{"compound": "ScPt2Ag", "space_group": "I4/mmm", "method": "vdW-DF3-opt1", "volume per atom [Å³ per atom]": 16.3}
{"compound": "antiperovskite Li3OBr", "space_group": "Pm-3m", "method": "PET-OMAD-S+D3(BJ) (machine-learned potential)", "volume per atom [Å³ per atom]": 11.6, "experiment": "volume = 13.35 Å³/atom (diffraction)"}
{"compound": "Ag2Pd2Ni", "space_group": "P2/m", "method": "EAM (force field)", "volume per atom [Å³ per atom]": 15.0}
{"compound": "Y2Fe4Si3Ge", "space_group": "Amm2", "system": "(001) plane strained biaxially by +2.4%", "method": "DFT-HSE06", "volume per atom [Å³ per atom]": 15.4}
{"compound": "α-sodium ferrite", "space_group": "R-3m", "method": "MACE-MPA-0 (machine-learned potential)", "remark": "not the ground state", "volume per atom [Å³ per atom]": 11.3, "experiment": "NaFeO2 (Pna21): volume = 13.60 Å³/atom (diffraction)"}
{"compound": "stannite-type Cu2CdGeTe4", "method": "DFT-r2SCAN", "volume per atom [Å³ per atom]": 28.7}
{"compound": "Y2CuAgSn", "space_group": "Pm", "method": "r²SCAN+D3(BJ)-ATM", "volume per atom [Å³ per atom]": 22.2}
{"compound": "CrFeB2", "space_group": "Amm2", "method": "SevenNet-l3i5 (machine-learned potential)", "volume per atom [Å³ per atom]": 8.3}